Calculated properties

- LiGaMn2O6 (R3), FM spin arrangement: SCAN effective mass of electrons 1.02 m₀
- Zr2SeS (P-3m1): hybrid DFT (HSE06) (remark: doubtful: it includes the strain energy of another functional's geometry) formation enthalpy -1.60 eV per atom
- Ag4TeO4S (P213), at 5 GPa: DFT (r2SCAN) effective mass of electrons 0.35 m₀
- PbO (P63mc): r2SCAN+rVV10 volume 21.0 A^3/atom [observed: PbO (P4/nmm): volume 19.83 Å³/atom (295 K, diffraction)]
- NiAs-type NbS: vdW-DF2 second-order elastic constant C13 106.3 GPa, second-order elastic constant C33 259.6 GPa, second-order elastic constant C44 128.5 GPa, ν_VRH 0.262, polycrystalline P-wave velocity 6.338 km s⁻¹, polycrystalline transverse sound velocity 3.598 km s⁻¹
- NiTe2 (R-3m): HSE12s density of states within about 0.2 eV of the Fermi energy 0.441 states/eV per atom, Fermi velocity averaged over the Fermi surface 5.550 10⁵ m/s
- PtNi6Ge (P-6m2), spin polarisation off: DFT (PBEsol) unit-cell parameter a 5.022 Å, unit-cell edge length c 4.139 Å, crystal density 11.39 g/cm3, avg. NN distance rNN 2.487 Å
- CdZn3O4 (R-3m), ε_biax = -1% in the (0001) plane: DFT (PBEsol) volume 10.4 A^3/atom
- Ni4ZnGaN2 (P-6m2): DFT (PBEsol) formation enthalpy 0.09 eV per atom
- C14 TiCr2 (P63/mmc), -1% biaxial strain in the (0001) plane: HISS density of states within about 0.4 eV of the Fermi energy 0.409 states/eV per atom, strain energy Es 3.064 meV/atom, avg. in-plane stress (+ = tension) -3.624 GPa
- PoPBr (P3m1): HSE06+D3(BJ) volume 25.5 A^3/atom
- BaSrTe2 (P4/mmm): DFT (r2SCAN) second-order elastic constant C33 77.24 GPa, second-order elastic constant C44 13.72 GPa, ν_VRH 0.248, polycrystalline P-wave velocity 3.485 km s⁻¹, polycrystalline transverse sound velocity 2.018 km s⁻¹, Debye characteristic temperature from elastic data 193.3 K
- gamma-MnO2 (C2/m): PBEsol+U (remark: not the ground state) maximum atom-resolved spin moment 3.137 μB [observed: MnO2 (rutile, P42/mnm): ordered moment 2.34 μB (for Mn, neutron scattering)]
- TaCu3 (P-6m2): DFT (PBEsol) (remark: without LO-TO splitting) ω_max(Γ) 246 cm-1
- Gd2Mn2O7 (C2/m), -3.6% strain along [100], no Poisson relaxation: DFT (PBEsol) density of states within about 0.4 eV of the Fermi energy 0.322 states/eV per atom, spin polarization near the Fermi level 82.66 %, maximum atom-resolved spin moment 6.820 μB, strain energy Es 13.93 meV/atom, applied uniaxial stress (σ > 0 for tension) -8.255 GPa
- orthorhombic CsPbBr3: DFT (r2SCAN) effective mass of electrons 0.71 m₀